formula	symmetry	system	theory	remark	result	lab value
BrInTe	P21/c, no. 14	mobile electrons	r²SCAN + spin-orbit coupling	-	Seebeck coefficient at 900 K (doping 1e+18 per cm³) -662 μV/K; Seebeck coefficient at 900 K (doping 1e+19 per cm³) -464 μV/K; Seebeck coefficient at 900 K (doping 1e+20 per cm³) -269 μV/K; Seebeck coefficient at 900 K (doping 1e+21 per cm³) -101 μV/K	-
InO4Ta	Cmmm, no. 65	free holes	HSE06 + spin-orbit coupling	-	Seebeck coefficient at 300 K (doping 1e+18 per cm³) 577 μV/K; Seebeck coefficient at 300 K (doping 1e+19 per cm³) 380 μV/K; Seebeck coefficient at 300 K (doping 1e+20 per cm³) 192 μV/K; Seebeck coefficient at 300 K (doping 1e+21 per cm³) 70 μV/K	-
ordered Hf0.25Zr0.75Se2	R-3m, no. 166	-	r²SCAN+rVV10 and r²SCAN	-	electron Frohlich coupling 1.15; electron polaron binding 30 meV; electron polaron mass 0.54 m_e; hole Frohlich coupling 1.05; hole polaron binding 27 meV; hole polaron mass 0.44 m_e	-
S2TlTm	R-3m, no. 166	mobile electrons	r²SCAN + spin-orbit coupling	-	Seebeck coefficient at 600 K (doping 1e+18 per cm³) -676 μV/K; Seebeck coefficient at 600 K (doping 1e+19 per cm³) -478 μV/K; Seebeck coefficient at 600 K (doping 1e+20 per cm³) -283 μV/K; Seebeck coefficient at 600 K (doping 1e+21 per cm³) -109 μV/K	-
Bi4V2O11	Cm	holes	HSE06 + spin-orbit coupling	-	highest power factor over relaxation time (300 K) 8.8 ×10¹⁰ W/(m K² s); highest power factor over relaxation time (600 K) 14 ×10¹⁰ W/(m K² s); highest power factor over relaxation time (900 K) 16 ×10¹⁰ W/(m K² s)	-
F6RhZn	P-31c, no. 163	-	r²SCAN	-	rms displacement along one axis at 298 K (Zn) 0.103 Å; rms displacement along one axis at 298 K (Rh) 0.085 Å; rms displacement along one axis at 298 K (F) 0.118 Å	-
CdN3O6Tl	R3, no. 146	-	r²SCAN	signs depend on the cell's orientation	Pockels coefficient (r33) 3.44 pm/V; Pockels coefficient (r11) 3.16 pm/V; Pockels coefficient (r13) 2.15 pm/V; Pockels coefficient (r51) 1.88 pm/V; Pockels coefficient (r41) 1.57 pm/V; Pockels coefficient (r22) -0.87 pm/V	-
Ca2CoO6W	R3, no. 146	-	r²SCAN+U	without LO-TO splitting	highest zone-center phonon 834 cm⁻¹	Ca2CoO6W (P21/c): highest zone-centre phonon = 825 cm⁻¹ (powder, Raman)
PrYbSe3	Cmcm	at 300 K	r²SCAN+rVV10	-	frequency below which heat is carried (50%) 48 cm-1; frequency below which heat is carried (90%) 123 cm-1	-
Ag5Ba2LaS6	C2/m, no. 12	-	r²SCAN	-	highest phonon frequency 326 cm-1; highest longitudinal phonon frequency at gamma 326 cm-1; mean phonon frequency 137 cm-1; Debye temperature of the mean phonon frequency 263 K; widest phonon gap 15 cm-1; zero point energy 25.5 meV/atom	-
CdI6Pb2	P-31m, no. 162	at 300 K	r²SCAN+rVV10	-	cubic forces at classical thermal displacements percent of harmonic 26; four phonon percent of heat carrying phonons scattering 16; tunnelling percent of conductivity 15	-
Bi2BrEuO4	P4/mmm, no. 123	-	r²SCAN	-	mean phonon frequency (Eu) 138 cm-1; mean phonon frequency (Bi) 111 cm-1; mean phonon frequency (O) 380 cm-1; mean phonon frequency (Br) 83 cm-1	-
As3GeInZn	Cm, no. 8	at 300 K	r²SCAN+rVV10	-	cubic forces at classical thermal displacements percent of harmonic 17; four phonon percent of heat carrying phonons scattering 11; tunnelling percent of conductivity 1	-
Au2O3	Fdd2, no. 43	-	r²SCAN	-	strongest infrared line 618 cm-1; strongest infrared line's intensity 547 km/mol; total infrared intensity 1434 km/mol; highest polar longitudinal frequency 657 cm-1	-
LaMg3Sb3	R-3	at 300 K	r²SCAN+rVV10	-	median free path (heat carriers) 75 nm; median speed (heat carriers) 2.2 km/s; median lifetime (heat carriers) 35 ps	-
GaGe2Na5	P21/m, no. 11	-	r²SCAN + spin-orbit coupling	The undoped crystal's own electrons and holes change the coefficient by 10 μV/K or more up to 10¹⁹ per cm³ at 600 K and up to 10²⁰ at 900 K, and the second set's often at heavier doping and lower temperature too. Those values, of which some even have their sign reversed, hang on the gap, and on giving electrons and holes the same relaxation time. r2SCAN usually makes a gap too narrow. HSE06 gives these bands a gap of 0.38 eV	undoped Seebeck coefficient (best conducting, 300 K) -580 μV/K; undoped Seebeck coefficient (best conducting, 600 K) -320 μV/K; undoped Seebeck coefficient (best conducting, 900 K) -248 μV/K; undoped Seebeck coefficient (second, 300 K) -426 μV/K; undoped Seebeck coefficient (second, 600 K) -252 μV/K; undoped Seebeck coefficient (second, 900 K) -186 μV/K	-